Calculated properties

Crystal  Space group  Case  Theory  Remark  Theoretical band gap [eV]  measured
NiCoFeV  No. 47  with the lattice vectors of VFeCoAg  DFT (PBEsol)  doubtful  0.00  -
4H-Ge  P63/mmc  +4.5% shear strain between [11-20] and [1-100]  HSE06 hybrid DFT  -  0.30  -
Sc3Ag3Te2Se4  C2/m  +2.25% shear strain between [001] and [010]  HSE06 hybrid DFT  -  1.26  -
Rb2SI4  No. 139  with the lattice vectors of Rb2SBr4  rSCAN  -  1.16  -
La4Pd3Rh  P-1  P1 order with 50% unlike pairs  HSE06 hybrid DFT  -  0.00  -
gamma''-NbNi3  I4/mmm  +1.5% biaxial strain in the (001) plane  vdW-DF-cx  -  0.00  -
AlFe2Hf  No. 225  [110] axis strained uniaxially by -2%  PBEsol+SOC  -  0.00  -
C8H12S4  No. 2  at a pressure of 1.5 GPa  DD-RSH-CAM  -  3.94  -
Ta2Nb2CN  P3m1  -  DFT (PBEsol)  -  0.00  -
GaLiS2  No. 31  -  PBE0  -  3.33  GaLiS2 (orthorhombic Pna21): band gap 4.15 eV (single crystal, optical absorption)
Nb2HfN  No. 129  -  AM05  -  0.00  -
InOBr  Pmmn  -  GW (G0W0 from PBEsol)  -  3.61  -
TeSe  No. 1  -  HSE06+D3  -  1.38  Se0.5Te0.5 (alloy, P3121): optical gap 0.75 eV (approximate, nominal composition, optical absorption)
GaAlAu2SSe3  No. 1  with the lattice vectors of Ag2AlGaSSe3  evGW0@r²SCAN  -  2.46  -
Sr3NiSb2O9  P-3m1  -  r2SCAN meta-GGA  -  0.92  -
CaSb  No. 194  +4.5% (0001) biaxial strain  HSE06 hybrid DFT  -  0.00  -
corundum-type Ta2Mg4O9  -  at a pressure of 12 GPa  TPSSh  -  5.38  -
GaOs6Mn  No. 187  -  HSE06 hybrid DFT  -  0.00  -
TiSn2S6  No. 162  -  HSEsol  -  0.88  -
Ni4Hf8As3P  No. 8  -0.75% (001) biaxial strain  HSE06 hybrid DFT  -  0.00  -
RbCaH3  Pm-3m  -  HSE06 hybrid DFT  -  4.48  -
PbCdRb2Te4  No. 132  -  HSE06 hybrid DFT  -  0.00  -
Hf2Ir  I4/mcm  -  LDA (VWN)  -  0.00  -
Pd2Ta2GeSi  No. 26  -  r²SCAN+D3(BJ)-ATM  -  0.00  -
Heusler AlCo2Ta  -  +1% (001) biaxial strain  BLYP  -  0.00  -
Pd7NiB4  No. 8  [001] axis strained uniaxially by -1.6%  SOGGA  -  0.00  -
PdRhV6  No. 200  -  rev-vdW-DF2  -  0.00  -
Sn2GeSi5  No. 35  -  DFT (PBEsol)  doubtful: the gap is so narrow that the bands may be crossed or inverted  0.14  -
LiFeBr2I2  C2  +1.5% biaxial strain in the (001) plane  HSE06 hybrid DFT  -  2.65  -
Zr2Hf2S5Te3  No. 6  [001] axis strained uniaxially by -3.6%  r²SCAN+D3(BJ)  -  0.00  -
Ge3Bi2Te6  No. 166  -  HSE06 hybrid DFT  -  0.97  band gap 0.24 eV (0 K, intrinsic conductivity against temperature)
Ag3AsS3Te  No. 160  -  r²SCAN0  -  2.18  -